Simulation summary

Calculations on L10 NiFe (P4/mmm, No. 123) (uniaxially strained by +3% along [100]) with r2SCAN+SOC yield a magnetization M of 1.79 Bohr magnetons per atom. In the lab, unstrained Fe0.5Ni0.5 (alloy, Fm-3m) shows a saturation moment per atom of 1.69 μB (experimental value quoted from Swartzendruber et al.).

With DFT (r2SCAN), we obtain for YPt3P (P4mm) (-3% biaxial strain in the (001) plane) a strain perpendicular to the (001) plane of 2.472 %.

Calculations on rhombohedral Ba3P2Se8 (R-3m, No. 166) with HLE16 (remark: doubtful) yield an average electronic part of the relative permittivity of 5.518 and a long-wavelength refractive index n∞ averaged over polarisation directions of 2.349.

With DFT (r2SCAN), we obtain for tetragonal Ti3WIr2 (P4/mmm, No. 123) an electronic DOS in a window of about ±0.2 eV centered on the Fermi energy of 0.649 states/eV per atom, a Drude plasma energy ħω_p averaged over directions of 3.895 eV, an in-plane Drude plasma frequency of 4.325 eV, a Drude plasma frequency for light polarized along c of 2.845 eV, a (ρλ)_avg over directions of 13.39 10⁻¹⁶ Ω m² and a (ρλ)_ab of 10.59 10⁻¹⁶ Ω m².

With vdW-DF2, we obtain for chalcopyrite MgSiN2 (I-42d, No. 122) (biaxial ε∥ = +1%, (001) plane) a strain energy of 1.275 meV per atom and an avg. in-plane stress (+ = tension) of 1.897 GPa.

With rVV10, we obtain for VFe4 (I4/mmm) (remark: doubtful) an electronic DOS in a window of about ±0.2 eV centered on the Fermi energy of 0.685 states/eV per atom, a spin polarization near EF of 19.02 % and a highest spin magnetic moment among all atomic sites of 2.445 μB.

Calculations on trigonal SrMgCd2Zn2 (P-3m1, No. 164) with DFT (LDA) yield a theoretical Eg of 0.00 eV.

With r2SCAN+rVV10, we obtain for WTe3Se8 (R-3m) a frequency of the lowest Γ-point optical mode (negative values denote imaginary frequencies) of 44.97 cm^-1.

Calculations on LiZn2InSe4 (I-42m) with hybrid DFT (HSE06) yield a theoretical Eg of 2.43 eV.

With WC, we obtain for orthorhombic AlCoRhNi (Pmmm, No. 47) a magnetization M of 0.50 Bohr magnetons per atom.

Calculations on Cs3RbNa2As2 (P3m1) with B3PW91 yield a theoretical Eg (direct) of 1.222 eV.

Calculations on trigonal TaNb2MoP4 (P3m1, No. 156) with SCAN yield an electronic DOS in a window of about ±0.2 eV centered on the Fermi energy of 0.326 states/eV per atom.

With hybrid DFT (HSE06), we obtain for monoclinic Pb3ZnSTe2Se (Pm, No. 6) (uniaxially strained by +1.2% along [001]) a theoretical Eg of 1.23 eV.

Calculations on monoclinic InGaSbP (Cm, No. 8) with optB88-vdW (remark: doubtful: it includes the strain energy of another functional's geometry) yield a ΔH_mix relative to InGaP2 (Cm) and InGaSb2 (Cm) of 44.47 meV per atom.

Calculations on tetragonal CuAgCoBr4 (I-4, No. 82) (uniaxially strained by +3% along [110]) with PBE0 yield a magnetization M of 0.43 Bohr magnetons per atom.

Calculations on LiHfRhSn (F-43m) with vdW-DF3-opt1 yield a theoretical Eg (direct) of 1.886 eV.

With hybrid DFT (HSE06), we obtain for triclinic Ti2IrAl2 (P-1, No. 2) a theoretical Eg of 0.00 eV.

With hybrid DFT (HSE06), we obtain for orthorhombic Li2GeSe3 (Imm2, No. 44) (biaxial ε∥ = +2%, (001) plane) a theoretical Eg (direct) of 1.595 eV, a strain energy of 2.811 meV per atom and an avg. in-plane stress (+ = tension) of 0.932 GPa.

Calculations on hexagonal Nb6CN5 (P-6m2, No. 187) with r2SCAN+SOC yield a cell volume per atom of 11.0 Å^3/atom.

With HSE06+D3(BJ), we obtain for AlGa5N3P3 (Cm) a theoretical Eg of 0.00 eV.

With Stillinger-Weber (force field), we obtain for trigonal CdHg4Zn3S8 (P3m1, No. 156) (remark: without LO-TO splitting) a top zone-centre optical mode of 446 cm^-1.

Calculations on rhombohedral CdHg4Zn3Se8 (R3m, No. 160) with DFT (r2SCAN) yield a frequency of the lowest Γ-point optical mode (negative values denote imaginary frequencies) of 14.46 cm^-1, an average lattice thermal conductivity at room temperature of 0.697 W/m-K, a κph(300 K) perpendicular to the c axis of 0.847 W/m-K, a c-axis phonon thermal conductivity κph at room temperature of 0.399 W/m-K and an average lattice thermal conductivity of the isotopically pure crystal at room temperature of 0.704 W/m-K.

With DFT (r2SCAN), we obtain for triclinic Ga4In2N2SbAs3 (P1, No. 1) a theoretical Eg of 0.00 eV.

With DFT-PBEsol, we obtain for tetragonal Tl2SCl4IBr (I4mm, No. 107) a CBM effective mass of 0.39 m₀.

With DFT-PBEsol, we obtain for tetragonal LiTi2As3 (P-4m2, No. 115) a stiffness matrix element C33 of 171.0 GPa, a stiffness matrix element C44 of 24.25 GPa, a Poisson's ratio νH in the Hill approximation of 0.315, a longitudinal wave speed cL in a polycrystal of 5.405 km/s, a polycrystalline shear wave velocity of 2.806 km/s and a Debye temperature from elastic constants of 372.4 K.

Calculations on orthorhombic CaScZn4 (Pmmm, No. 47) (+2% equibiaxial strain in (001), other strain components zero) with hybrid DFT (HSE06) yield an electronic DOS in a window of about ±0.2 eV centered on the Fermi energy of 0.469 states/eV per atom, a strain energy of 6.465 meV per atom and an avg. in-plane stress (+ = tension) of 2.516 GPa.

With r2SCAN+SOC, we obtain for orthorhombic Li3ClI2 (Imm2, No. 44) a cell volume per atom of 28.3 Å^3/atom.

With AM05, we obtain for hexagonal WNi2 (P6/mmm, No. 191) a cell volume per atom of 11.9 Å^3/atom.

Calculations on delafossite CuAlO2 (R-3m, No. 166) with hybrid DFT (HSE06) yield a theoretical Eg of 3.48 eV.

Calculations on triclinic ZrSnSe4 (P-1, No. 2) with HSE06+D3(BJ) yield a cell volume per atom of 24.5 Å^3/atom.

Calculations on A15 W (biaxial ε∥ = -0.75%, (001) plane) with spline MEAM (force field) yield a strain energy of 3.951 meV per atom and an avg. in-plane stress (+ = tension) of -5.395 GPa.

With DFT-PBEsol, we obtain for tetragonal ZrTa2N (P4/nmm, No. 129) a cell volume per atom of 15.1 Å^3/atom.